First-principles data

B$_{5}$PAs$_{2}$Sb$_{2}$ (Imm2); PET-OMat-S (machine-learned potential); Voigt–Reuss–Hill shear modulus: 98.86 GPa; E$_{VRH}$: 231.3 GPa; VRH Poisson's ratio: 0.170; theoretical Vickers hardness (H$_{v}$, empirical model): 14.93 GPa; polycrystalline P-wave velocity: 6.893 km/s; speed of sound (shear waves, polycrystal): 4.348 km/s
B$_{3}$AlN$_{3}$As (Pm); GGA-PBEsol; DOS within ~0.4 eV of E$_{F}$: 0.153 states/eV per atom; maximum zone-centre phonon frequency ω$_{max}$ of the modelled cell: 1119 cm^-1
SrSn2Se3 (P-3m1); r2SCAN meta-GGA (remark: without LO-TO splitting); highest optical phonon frequency at Γ: 166 cm^-1
HgN$_{2}$ (C2/m); AM05; computed band gap: 0.7 eV
CaAuAs (P-6m2), +4.5% uniaxial strain along [1-100]; r2SCAN meta-GGA (remark: without LO-TO splitting); highest optical phonon frequency at Γ: 182 cm^-1
Ba$_{3}$Ti$_{2}$O$_{7}$ (Fmm2), at 7.5 GPa; HSE06 hybrid DFT; computed band gap: 3.4 eV
MgNiP (P-6m2); GGA-PBEsol; θ$_{D}$ from the mean sound velocity: 450.3 K
HgZn$_{3}$SeTe$_{3}$ (Amm2); DFT-LDA; V/N: 28 Å³/atom
SrLuSb (I4/mmm); GGA-PBEsol; lowest zone-center optical phonon frequency (negative if imaginary): 71.03 cm^-1
ferroelectric orthorhombic HfO$_{2}$; GGA-PBEsol; V/N: 11 Å³/atom [lab value: HfO2 (P21/c): volume = 11.53 Å³/atom (diffraction)]
Tl$_{2}$BiOF$_{5}$ (I4mm); DFT-LDA (remark: doubtful: it includes the strain energy of another functional's geometry); formation energy from the elements: -1.7 eV per atom
ZrTaCoSi2 (F222); r2SCAN meta-GGA (remark: doubtful); V/N: 16 Å³/atom
Nb6PtGa (Pm-3); r2SCAN meta-GGA; formation energy from the elements: -0.4 eV per atom
CdHgSSe (P3m1); DFT-LDA; V/N: 26 Å³/atom
MgHfIrAl (F-43m); HSE03; effective mass of electrons: 1.14 m0
CoNiF$_{2}$Br$_{2}$ (Pm); BEEF-vdW; computed band gap: 0.7 eV
MnNi3Ga2 (P-3m1), +1.5% biaxial strain in the (0001) plane; DFT-LDA; magnetization M: 0.7 μB per atom
Ca$_{3}$MgO$_{4}$ (Cmmm), +0.8% uniaxial strain along [001]; BEEF-vdW; E(ε) − E(0): 0.400 meV per atom; uniaxial normal stress (compression negative): 1.377 GPa
InB$_{3}$P$_{3}$Sb (P3m1); GGA-PBEsol; formation energy from the elements: 0.2 eV per atom
CuPbAsO$_{4}$ (P-1), -1.5% biaxial strain in the (001) plane; r2SCAN meta-GGA; a-axis length: 4.793 Å; lattice parameter b: 5.758 Å; cell parameter along the c axis: 8.089 Å; D$_{calc}$: 6.444 g/cm^3; avg. NN distance r$_{NN}$: 1.811 Å; shortest As–X distance (X in the first shell): 1.678 Å
L21 TiCo$_{2}$Al, +1% uniaxial strain along [110]; SevenNet-l3i5 (machine-learned potential); E(ε) − E(0): 0.501 meV per atom; uniaxial normal stress (compression negative): 1.308 GPa
MgCd$_{3}$S$_{2}$Se$_{2}$ (R3m); HSE06 hybrid DFT; V/N: 21 Å³/atom
PtGaGe (F-43m); GGA-PBEsol (remark: without LO-TO splitting); highest optical phonon frequency at Γ: 165 cm^-1
CaTiZnGa (F-43m); GGA-PBEsol; K$_{0}$: 69 GPa